DFT results

1. GeSi4C4Sn (P3m1), neutral Si vacancy (site 3 of 4), 30-atom cell: DFT-LDA near-Fermi-level density of states (DOS, window half-width ≈ 0.4 eV) 0.235 states/eV per atom
2. B6P (R-3m), neutral boron vacancy defect (v_B) (next to 5 B and 1 P), simulation box of 28 atoms: DFT (PBE) average outward displacement of the defect's nearest neighbors 0.024 Å, maximum displacement of a host atom from its unrelaxed position 0.106 Å
3. TaTiSi2 (Cmmm), neutral Ta vacancy, 32-atom cell, from the pure elements: SevenNet-l3i5 (machine-learned potential) (remark: doubtful: it relaxed to a cell whose proportions differ from the given one's by over 8%) ΔE_f 0.18 eV
4. TiGe2O6 (C2): DFT (PBEsol) average distance d_avg from Ge to the 4 nearest atoms 1.753 Å, average distance d_avg from Ti to the 4 nearest atoms 1.809 Å
5. Na2LiBi3S6 (C2/m): DFT (PBEsol) (remark: doubtful: it includes the strain energy of another functional's geometry) formation energy from the elements -0.77 eV/atom
6. baddeleyite (ZrO2), (0 1 0) face, 10.5 Å thick: DFT-LDA (remark: doubtful: it includes the strain energy of another functional's geometry) surface energy 2.62 J m⁻²; vs experimental value: ZrO2 (monoclinic, P21/c): mean surface energy = 2.9 J/m² (surface enthalpy, hydrated surface, averaged over facets, calorimetry on nanoparticles)
7. In2BrI (Amm2), (1 1 0) face, 9.8 Å thick: DFT (PBE) (remark: doubtful: it includes the strain energy of another functional's geometry) surface energy 0.05 J m⁻²
8. InAlPAs (R3m), (11-20) face, 4.1 Å thick: r²SCAN+rVV10 VBM depth below vacuum 5.80 eV
9. KBa3Ru2O9 (P63/mmc): DFT (PBE) maximum local spin moment 1.095 μ_B
10. Cu3TeS3Cl (Cm), neutral copper vacancy defect (v_Cu) (site 1 of 2), +0.5% biaxial (11-20) strain, 32-atom supercell, elemental reference states: optB88-vdW (remark: doubtful: it includes the strain energy of another functional's geometry) ΔE_f 0.52 eV
11. Co2SbAsSe2 (P21), (0 0 1) face, 5.8 Å thick: DFT (PBEsol) surface energy 0.88 J m⁻²
12. ScGaS3 (P3m1), 2D sheet, layer count 3: PBE+D3(BJ) (remark: doubtful) electron work function 7.14 eV
13. Si3N4, slab cut parallel to the (0001) plane, roughly 7 Å in thickness, outermost N sites occupied by As: DFT (PBEsol) avg. NN distance r_NN 1.789 Å, thickness between the outermost atoms 8.262 Å, nearest-neighbor distance between a substituted site and the rest of the film 2.813 Å
14. HfSnGe4Si2O16 (C2/m): DFT (PBEsol) electron effective mass m* 0.31 mₑ
15. FeGa3 (P42/mnm): PET-OMat-S (machine-learned potential) volume per atom 16.1 Å³ per atom; vs experimental value: volume = 16.07 Å³/atom (diffraction)
16. 15R-SiC (R3m), neutral carbon vacancy defect (v_C) (site 1 of 5), in the silicon-rich limit, using a cell of 40 atoms: revPBE+D3(BJ) (remark: doubtful: it includes the strain energy of another functional's geometry) ΔE_f 3.68 eV